DFT results

Calculations on Li7Pt2Ag9Sn6 [#25] with r²SCAN yield a volumetric mass density of 8.41 g/cm3, an energy relative to competing phases of 31 meV/atom, a cohesive energy (E_coh) of 3.13 eV atom⁻¹ and a DOS at the Fermi level of 0.26 per eV per atom.
With r²SCAN, we obtain for interstitial H in ErAu3 [Pmmn] (remark: 4f moments left out) a binding energy of a single interstitial H atom of -0.51 eV, an effective volume of one added hydrogen atom of 4.5 Å^3 and a M_tot(host cell + one H atom) − M_tot(host cell) of 0.00 Bohr magnetons.
Calculations on Ag2CuNbTe4 [#111] with r2SCAN+rVV10 yield a volumetric mass density of 6.19 g/cm3, an energy relative to competing phases of -1 meV/atom and a cohesive energy (E_coh) of 3.69 eV atom⁻¹.
Calculations on a neutral Mn vacancy in La3MnSi5 [Imma] with r²SCAN yield a vacancy-induced change in total magnetic moment of 4.25 Bohr magnetons.
With r2SCAN+D4, we obtain for vanadium(V) oxide (V2O5) [#12] a volumetric mass density of 3.46 g/cm3 and an energy relative to competing phases of 15 meV/atom. Experimentally, V2O5 (Pmmn) has a density of 3.4 g/cm³ (given as relative density).
Calculations on CuNbW2Se6 [#193] with r2SCAN+rVV10 yield a calculated energy gap of 0.83 eV.
Calculations on Nb3PtC2 [#194] with GGA-PBEsol yield a volumetric mass density of 10.50 g/cm3, an energy relative to competing phases of 110 meV/atom and a DOS at the Fermi level of 0.53 per eV per atom.
With r2SCAN+U, we obtain for Ge2VO6 [#136] a calculated smallest direct band-gap energy E_g,dir of 1.80 eV.
With r²SCAN, we obtain for Ti26Ta3Nb3N32 [R3m] (species: N2) a ΔE for N2 release of 4.64 eV per molecule and a first-stage gravimetric N2 release capacity of 1.8 %.
With r²SCAN, we obtain for NiPdAl2Si2 [#115] a magnetic moment per atom of 0.00 Bohr magnetons per atom.
With r2SCAN+rVV10, we obtain for W3SbSe5 [#8] a bulk modulus of 48 GPa.
Calculations on Lu3TaO7 [P1] (metal: Li) with r²SCAN yield a reduction limit V_red (vs. Li) of 1.12 V and a Q_red (first step, Li uptake) of 49 mAh/g.
With r2SCAN+U ΔSCF, scaled to measurement, we obtain for β-dicalcium silicate [#14] an estimated position of the lowest-energy 4f–5d absorption of trivalent cerium of 3.49 eV.
With r2SCAN+rVV10, we obtain for GdCu8Cd3Ge4AsTe4Se11 [#6] (remark: the magnetic order is undecided) a highest magnetic moment on any atom of 7.00 Bohr magnetons, a magnetization of 0.11 T and a ferromagnetic stabilization energy relative to the lowest competing magnetic order of 1 meV per magnetic atom.
With PET-MAD, by classical dynamics at 300 K, we obtain for ZrNiSb [Pnma] (temperature: 1600) a linear thermal expansion coefficient at 300 K from molecular dynamics with a universal interatomic potential of 11.5 ppm/°C.
Calculations on AuSc23Se24S24 [#1] with r²SCAN yield a shear modulus of 29 GPa and a modulus of elasticity of 73 GPa.
Calculations on a (01-13)-oriented surface of Sc2CI2 [#164] with r2SCAN+D4 yield an E_surf of 0.21 J/m^2.
With r²SCAN, we obtain for YNi4Ru [#65] an enthalpy of formation of -0.21 eV atom⁻¹.
With r²SCAN, we obtain for Ag3Zn2Al [#11] an enthalpy of formation of -0.03 eV atom⁻¹.
Calculations on SrSnO2 [Pmmn] with HSE yield a calculated energy gap of 1.79 eV.
With r²SCAN, we obtain for the (103) surface of CaRh2Si2 [I4/mmm] an E_surf of 1.44 J/m^2.
With r2SCAN+rVV10, we obtain for a (010)-oriented surface of Rb2PdAu2 [#64] an E_surf of 0.35 J/m^2.
Calculations on PbCu4Au3O12 [#65] with r²SCAN yield a bulk modulus of 165 GPa.
With GGA-PBEsol, we obtain for a (013)-oriented surface of YbSc4O6 [#63] an E_surf of 1.21 J/m^2.
Calculations on Ti9O17 [P-1] with r2SCAN+U yield a volume of 10.6 Å^3/atom. As measured, it has a volume of 10.45 Å³/atom (diffraction).
Calculations on Cd3ZnO4 [Pmn21] with r2SCAN+rVV10 yield an enthalpy of formation of -1.31 eV atom⁻¹.
Calculations on zinc metagermanate (ZnGeO3) [#15] with HSE yield a calculated smallest direct band-gap energy E_g,dir of 4.03 eV and a calculated SOC-corrected band gap of 3.87 eV.
With r²SCAN, we obtain for CsGaTiGeO6 [#5] a calculated energy gap of 4.73 eV.
With r2SCANh, we obtain for NaBi3Ge5O14(SO4) [#1] a volume of 15.0 Å^3/atom.
With r²SCAN, we obtain for B2 DyMg a shear modulus of 22 GPa and a modulus of elasticity of 56 GPa.
With r²SCAN, we obtain for ReTc3 [#194] an enthalpy of formation of 0.00 eV atom⁻¹.
With HSE, we obtain for Co8Mn7CrS16 [#3] a calculated smallest direct band-gap energy E_g,dir of 1.31 eV.